Computed values

PW91 run on hexagonal LaI3 [P63/m] finished: cell volume per atom = 39.6 Å³/atom
GGA-PBEsol run on tetragonal SnSi2CGe2 [I-4m2], +1.6% biaxial strain in the (001) plane, other dimensions held finished: mean nearest-neighbour distance = 2.268 Å, shortest C nearest-neighbour distance = 2.093 Å, maximum first-shell bond length around carbon = 2.093 Å
PET-MAD-S 1.6 (machine-learned potential) run on NbN [Fm-3m], on the lattice of ZrN finished: G_Hill = 50.50 GPa, VRH-averaged elastic modulus E = 140.3 GPa, second-order elastic constant C11 = 360.1 GPa, second-order elastic constant C12 = 136.2 GPa, second-order elastic constant C44 = 27.69 GPa, ν (Hill average) = 0.389 [experiment: unstrained NbN (Fm-3m): shear modulus = 165 GPa (Voigt average of elastic constants measured by neutron scattering), C11 = 608 GPa (295 K, neutron scattering), C12 = 134 GPa (295 K, neutron scattering), C44 = 117 GPa (295 K, neutron scattering), Poisson's ratio = 0.26 (sound velocity); unstrained NbN (cubic, Fm-3m): Young's modulus = 360 GPa (298 K)]
MACE-MPA-0 (machine-learned potential) run on tetragonal LiYHf2O6 [P4/mmm] finished: K0 = 167 GPa
rev-vdW-DF2 run on tetragonal Ge2Si [I-4m2], +1% biaxial strain in the (110) plane finished: electron band mass = 0.12 m_0
PW91 run on cubic perovskite CaRuO3 (remark: not the ground state) finished: DOS near EF (about ±0.2 eV) = 0.422 states/eV per atom, spin polarization around the Fermi energy = -6.74 %, maximum local spin moment = 1.204 μ_B
PBE+U run on hexagonal Eu2Os12As7 [P-6] finished: maximum local spin moment = 6.660 μ_B
GGA-PBEsol run on tetragonal Sn3C2Ge [I-4m2] finished: cell volume per atom = 19.5 Å³/atom
SevenNet-l3i5 (machine-learned potential) run on rhombohedral CdPtCl6 [R-3] finished: cell volume per atom = 23.5 Å³/atom
r²SCAN run on orthorhombic PdHg7 [Pmm2] finished: DOS near EF (about ±0.2 eV) = 0.308 states/eV per atom
GGA-PBE run on monoclinic Zr2FeSe2S2 [Cm], +1% biaxial strain in the (001) plane finished: a-axis length = 14.09 Å, lattice parameter b = 3.762 Å, lattice parameter c = 6.457 Å, ρ_calc = 5.027 g/cc, mean nearest-neighbour distance = 2.420 Å, shortest Fe nearest-neighbour distance = 2.236 Å
GGA-PBE run on zinc-blende CdTe (remark: doubtful) finished: mean high-frequency relative permittivity = 9.639, mean long-wavelength refractive index = 3.105 [experiment: electronic permittivity = 7.3, refractive index = 2.7 (at 3000 nm)]